DFT results

LiSrLaHf3O9 (P3m1) | DFT-r2SCAN | computed band gap: 4.04 eV
ScGaN$_2$ (#156), on the lattice of GaAlN2 | DFT-HSE06 | computed band gap: 4.38 eV
InAu (#221) | DFT-PBE | computed band gap: 0.00 eV; vs experimental value: InAu (phase not stated): band gap = 0 eV (a metal, no gap)
hexagonal diamond Si | HSE06@PBE | computed band gap: 1.01 eV; vs experimental value: band gap = 1.2 eV (4-layer polytype, optical transmission)
InSc$_2$N$_3$ (#164) | DFT (LDA) | computed band gap: 0.40 eV
Al$_2$YLaO$_6$ (#123) | DFT-HSE06 | computed band gap: 4.65 eV
NiSi (Pmmn), +0.75% biaxial strain in the (001) plane | DFT-r2SCAN | computed band gap: 0.00 eV; vs experimental value: unstrained NiSi (Pnma): band gap = 0 eV (metallic, no gap)
Ga$_4$TeSe$_3$ (#164), P-3m1 order with 0% unlike pairs | DFT-HSE06 | computed band gap: 1.48 eV
BeAgSb (#186) | HSE03 | computed band gap: 0.00 eV
NbTi$_2$HfN$_4$ (#10), +2.25% shear strain between [100] and [010] | DFT-PBEsol | computed band gap: 0.00 eV
ZnCdSSe (#156) | rSCAN | computed band gap: 1.27 eV; vs experimental value: Cd0.5Zn0.5S0.5Se0.5 (wurtzite, P63mc): band gap = 2.45 eV (film, 300 K, optical transmission)
GaCuO$_2$ (#33), -1.5% biaxial strain in the (100) plane | DFT-r2SCAN | computed band gap: 0.34 eV; vs experimental value: unstrained GaCuO2 (Pna21): band gap = 1.47 eV (powder, diffuse reflectance absorption edge)
YNbO4 (P21), -0.8% biaxial strain in the (100) plane | HSE06@PBE | computed band gap: 4.52 eV; vs experimental value: unstrained YNbO4 (C2/c): band gap = 4.1 eV (powder, absorption edge and luminescence excitation)
IrSi$_2$ (#225), +2.4% uniaxial strain along [001] | WC | computed band gap: 0.00 eV
LuVN2F2 (P-4m2), on the lattice of LuTaN2F2 | DFT-PBE | computed band gap: 0.37 eV
Ga$_2$TeSe (#164), -1.5% uniaxial strain along [1-100] | PBE+D3(BJ) | computed band gap: 0.41 eV; vs experimental value: GaTe0.5Se0.5 (alloy, monoclinic, C2/m): band gap = 1.8 eV (nanostructure, photoluminescence)
CrBr$_2$ (#12), at 3 GPa | PBEsol0 (remark: not the ground state) | computed band gap: 3.03 eV
SbAsSeTe$_2$, nanosheet | DFT-HSE06 | computed band gap: 1.00 eV
MoTiTe$_2$Se$_2$ (#187) | PBE+D3(BJ) | computed band gap: 0.00 eV
HgSb (Pbca) | DFT-PBEsol | computed band gap: 0.00 eV
SnGeSi$_6$ (#6) | rSCAN | computed band gap: 0.40 eV
Nb$_2$CGa MAX phase | DFT-r2SCAN | computed band gap: 0.00 eV
MgCdSe2 (I-42d) | PBE+D3(BJ) | computed band gap: 1.61 eV
Al$_2$GaInN$_4$ (#121) | DFT-PBE | computed band gap: 1.78 eV